lithium lanthanum iron oxide (LiLa2FeO6) [R-3] by hybrid DFT (HSE06) (remark: not the ground state) => theoretical electronic band gap 2.7 eV
lithium bismuth niobium oxide (LiBi2NbO6) [R3], R3 ordering, 40% unlike pairs by hybrid DFT (HSE06) (remark: doubtful: a label or description may not fit the structure that was computed) => theoretical electronic band gap 3.4 eV
CaZnOTe [P63mc] by DD-r2SCANH => theoretical electronic band gap 3.0 eV
iron titanium silicide (FeTi2Si2) [C2/m], -3% (001) biaxial strain by PBEsol+DMFT => theoretical electronic band gap 0.0 eV
silver thallium iron sulfide (Ag2TlFeS4) [I-4] by OFR2 => theoretical electronic band gap 0.0 eV
yttrium tin telluride (Y2SnTe4) [Cm] by revM06 => theoretical electronic band gap 2.4 eV
ordered YPt2In0.5Ga0.5 [P-3m1] by DFT (r2SCAN) => theoretical electronic band gap 0.0 eV
In3NAs2 [Imm2] by hybrid DFT (HSE06) => theoretical electronic band gap 0.0 eV
body-centered cubic niobium, -1.6% (110) biaxial strain by HISS+SOC => theoretical electronic band gap 0.0 eV; vs experiment: unstrained Nb (Im-3m): band gap 0 eV (a metal, no gap)
Ba2MgS3 [P-3m1] by hybrid DFT (HSE06) => theoretical electronic band gap 3.0 eV
CoMn3 intermetallic [P4/nmm] by hybrid DFT (HSE06) (remark: doubtful: the cell isn't fully relaxed) => theoretical electronic band gap 0.0 eV
ordered TiSe0.75Te1.25 [Cm], keeping the Mo4Se3Te5 lattice by hybrid DFT (HSE06) => theoretical electronic band gap 0.0 eV
Ag2ScAlSTe3 [P1] by HLE17 => theoretical electronic band gap 1.5 eV
lead bismuth sulfide (PbBi2S4) [R-3m], -3% (0001) biaxial strain by GW (G0W0@r2SCAN) => theoretical electronic band gap 1.4 eV
barium cadmium sulfide (Ba2CdS3) [Pnma] by hybrid DFT (HSE06) => theoretical electronic band gap 3.1 eV
o-silicon phosphide by HSE06+D3(BJ) => theoretical electronic band gap 1.9 eV; vs experiment: band gap 1.71 eV
AgCuSbO3 [Pc], keeping the CuAgBiO3 lattice by GW (G0W0@r2SCAN) => theoretical electronic band gap 1.8 eV
Cr2S3Se [P3m1], +1% biaxial strain in the (0001) plane, other dimensions held by HSE12 => theoretical electronic band gap 0.6 eV
aluminum telluride [Imm2] by CAM-B3LYP => theoretical electronic band gap 4.2 eV; vs experiment: Al2Te3 (hexagonal, P63mc): band gap 2.3 eV
ZnPb4S2Se3 [R-3m] by HSE12s+SOC => theoretical electronic band gap 0.1 eV
lead orthosilicate [Pnma] by mTASK => theoretical electronic band gap 4.9 eV
barium manganese vanadium oxide (Ba2MnVO6) [Fm-3m], at 10 GPa by DFT (r2SCAN) (remark: doubtful) => theoretical electronic band gap 0.0 eV
potassium uranium oxide (KUO3) [Pm-3m] by r2SCANh => theoretical electronic band gap 2.6 eV
SnHfSe2Te2 [P3m1], at 3 GPa by HSE06+D3(BJ) => theoretical electronic band gap 0.0 eV
MnRaSeO6 [P312], at 6 GPa by hybrid DFT (HSE06) => theoretical electronic band gap 3.4 eV
iridium germanide (IrGe) [Pnma], at 12 GPa by SOGGA => theoretical electronic band gap 0.0 eV; vs experiment: IrGe (B13, MnP type, Pnma) at ambient pressure: band gap 0 eV (a metal, no gap)
indium aluminum oxide (InAlO3) [R3c], keeping the BiAlO3 lattice by hybrid DFT (HSE06) => theoretical electronic band gap 3.5 eV
NbZnLaBaO6 [P1], uniaxially strained by -3% along [001] by BEEF-vdW => theoretical electronic band gap 3.3 eV
PtTlPO6 [P312], keeping the TlPtAsO6 lattice by hybrid DFT (HSE06) => theoretical electronic band gap 1.3 eV
Ca3Sc4O9 [R3] by hybrid DFT (HSE06) => theoretical electronic band gap 5.8 eV
ordered In0.5Ga0.5As [R-3m] by hybrid DFT (HSE06) => theoretical electronic band gap 0.0 eV; vs experiment: In0.5Ga0.5As (alloy, F-43m): band gap 0.75 eV
titanium orthosilicate [I-4m2] by DFT (r2SCAN) => theoretical electronic band gap 2.5 eV